Within r²SCAN+rVV10+SOC, a (001) slab of MnP-type PdSi (15.2-Å-thick slab) is found to have a work function Φ of 4.77 eV. Within DFT-PBE, a (111) slab of antifluorite Ir2P (16.1-Å-thick slab) is found to have a work function Φ of 4.99 eV. Within optB86b-vdW, a (010) slab of Ge1 Nb2 S1 (space group Imm2, #44) (3.5-Å-thick slab) is found to have a work function Φ of 4.75 eV. Within DFT (LDA), a (100) slab of Co1 Ir1 Si2 (space group P21, #4) (9.2-Å-thick slab) is found to have a work function Φ of 4.92 eV. A (11-20) slab of C2 Nb1 Ta1 (space group R-3m, #166) (9.4-Å-thick slab) was studied in DFT-PBEsol, where its work function Φ equals 3.99 eV. A (100) slab of Cu2Sb-type MnAlGe (space group P4/nmm, #129) (9.7-Å-thick slab) was studied in DFT-PBE, where its work function Φ equals 4.59 eV. A (010) slab of Mo4 Ti1 (space group Fmmm, #69) (9.0-Å-thick slab) was studied in DFT-PBE, where its work function Φ equals 4.57 eV. A (100) slab of Nb1 P1 Se1 (space group Immm, #71) (6.9-Å-thick slab) was studied in DFT-PBE, where its work function Φ equals 4.91 eV. Within SCAN, a slab cut parallel to the (101) plane of H2 Ti1 (thickness ≈ 8 Å, Cl substituted for the outermost H) is found to have a work function Φ of 3.81 eV. Within DFT-PBEsol, a (010) slab of Ge3 Pd5 Pt1 (space group Amm2, #38) (5.8-Å-thick slab) is found to have a work function Φ of 4.71 eV. Within DFT-PBEsol, a (10-10) slab of NiAs-type SnCu (14.3-Å-thick slab) is found to have a work function Φ of 4.40 eV. The (100) surface of TaRuN (space group P4/nmm) (6.0 Å film) was studied in DFT-PBE, where its work function Φ equals 4.25 eV. A slab cut parallel to the (110) plane of Cd1 Se1 (thickness ≈ 8 Å, Te substituted for the outermost Se) was studied in DFT-PBE, where its work function Φ equals 4.72 eV. The (100) surface of FeCoNi (space group I4mm) (6.1 Å film) was studied in DFT (LDA), where its work function Φ equals 4.27 eV. Within DFT-r2SCAN, a (110) slab of Fe5 Ni4 Pt1 (space group Pmmm, #47) (6.3-Å-thick slab) is found to have a work function Φ of 4.88 eV. Within PBEsol+D3, a nanosheet of Cu1 O2 Sn1 (space group P4mm, #99) (3L) (remark: doubtful) is found to have a work function Φ of 5.05 eV. Within DFT (LDA), a (001) slab of C3 Nb2 Ta1 (space group I4/mmm, #139) (6.7-Å-thick slab) is found to have a work function Φ of 3.87 eV. Within WC, a slab cut parallel to the (100) plane of As1 Nb1 Si1 (roughly 10 angstroms thick) is found to have a work function Φ of 4.39 eV. Within r²SCAN+rVV10, a nanosheet of Se1 Te1 W1 (space group Pm, #6) (2L) (remark: doubtful) is found to have a work function Φ of 4.69 eV. A (10-10) slab of Re1 Si1 Ti1 (space group P-62m, #189) (7.8-Å-thick slab) was studied in DFT-r2SCAN, where its work function Φ equals 4.57 eV. Within r²SCAN+rVV10, a (100) slab of B2 Nb3 (space group P4/mbm, #127) (9.3-Å-thick slab) is found to have a work function Φ of 3.99 eV. In experiments on B2 Nb3 (P4/mbm), the work function is 3.3 eV (thermionic emission). Within DFT-PBE, a (110) slab of beta1-NiZn (5.8-Å-thick slab) is found to have a work function Φ of 4.52 eV. Within DFT-PBEsol, a (110) slab of B2 NiAl (14.2-Å-thick slab) is found to have a work function Φ of 4.82 eV. When it is measured, the work function is 4.81 eV (CsCl structure (B2), (110) face, photoemission low-energy cutoff). The (11-20) surface of YAl2Ge2 (space group P-3m1) (8.5 Å film) was studied in DFT-PBEsol, where its work function Φ equals 4.03 eV. A (110) slab of Ga1 Mg1 Ni2 (space group Fm-3m, #225) (8.3-Å-thick slab) was studied in DFT-r2SCAN, where its work function Φ equals 4.30 eV. Within DFT-PBEsol, a slab cut parallel to the (100) plane of Ge1 Si1 W1 (roughly 8 angstroms thick) is found to have a work function Φ of 4.93 eV. Within DFT-PBEsol, the (100) surface of TaVN2 (space group Imm2) (8.6 Å film) is found to have a work function Φ of 3.99 eV. The (001) surface of gamma-TiCu (space group P4/nmm) (17.8 Å film) was studied in DFT-PBEsol, where its work function Φ equals 4.19 eV. A (100) slab of Ni4 Pt1 (space group C2/m, #12) (3.6-Å-thick slab) was studied in DFT-PBEsol, where its work function Φ equals 4.93 eV. Within BLYP, a (100) slab of B1 N2 Sc1 (space group C2/m, #12) (10.1-Å-thick slab) is found to have a work function Φ of 4.53 eV. A (100) slab of Bi1 La4 Sb1 (space group I4mm, #107) (7.0-Å-thick slab) was studied in DFT-PBE, where its work function Φ equals 2.81 eV. Within DFT-PBEsol, the (11-20) surface of ZrTiVN3 (space group P3m1) (6.1 Å film) is found to have a work function Φ of 3.18 eV.